We ran DFT (PBEsol) on OsSi2 (C2/m) and found that its calculated band gap is 0.0 eV. In experiments on OsSi2 (orthorhombic, Cmce), the band gap is 1.4 eV.

When Be$_{2}$W$_{2}$C$_{3}$ (P6$_{3}$/mmc) is calculated with HSE06 hybrid DFT, the calculated band gap is 0.0 eV.

We ran HSE06 hybrid DFT on MnGe7O16 (Cmmm) and found that its calculated band gap is 3.2 eV.

When rocksaline WMgN$_{2}$ is calculated with HSE06 hybrid DFT, the calculated band gap is 1.6 eV.

When WV$_{2}$O$_{6}$ (Pbcn) is calculated with r2SCAN+U, the calculated band gap is 0.3 eV.

When Ba3SrSc2Ta2O12 (Pn-3m) is calculated with an optimally tuned hybrid with spin-orbit coupling, the calculated band gap is 5.2 eV.

We ran r2SCAN meta-GGA on Ge$_{3}$Te$_{5}$S (Cc) and found that its calculated band gap is 1.0 eV.

When Os$_{3}$Ru$_{5}$Mg$_{8}$B$_{32}$ (Pmm2) is calculated with HSE06 hybrid DFT, the calculated band gap is 0.0 eV.

We ran HSE06+D3 on WTe$_{2}$ (P6$_{3}$/mmc) and found that its calculated band gap is 1.0 eV. As measured, WTe2 (1T' monolayer, Pmn21) has a band gap of 0.06 eV (monolayer, film, doped, ARPES).

When Mo$_{4}$N$_{3}$ (Imm2) is calculated with r2SCAN meta-GGA, the calculated band gap is 0.0 eV.

We ran r2SCAN meta-GGA on Sn$_{4}$PtNi$_{2}$ (R$\bar{3}$m) and found that its calculated band gap is 0.0 eV.

When Rh$_{2}$O$_{3}$ (R$\bar{3}$c) is calculated with DD-RSH-CAM with spin-orbit coupling, the calculated band gap is 2.6 eV. Experiment gives Rh2O3 (R-3c) a band gap of 1.4 eV (I).

When HfCaAs$_{2}$ (R$\bar{3}$m) is calculated with HSE06 hybrid DFT, the calculated band gap is 0.0 eV.

We ran DD-r2SCANH with spin-orbit coupling on Mo$_{3}$W$_{4}$Te$_{6}$S$_{8}$ (R3) and found that its calculated band gap is 1.4 eV.

When AuAgI$_{2}$ (Ibam) is calculated with HSEsol, the calculated band gap is 2.6 eV.

We ran G0W0 with spin-orbit coupling on BeCd$_{2}$HgTe$_{4}$ (I$\bar{4}$2m) and found that its calculated band gap is 1.5 eV.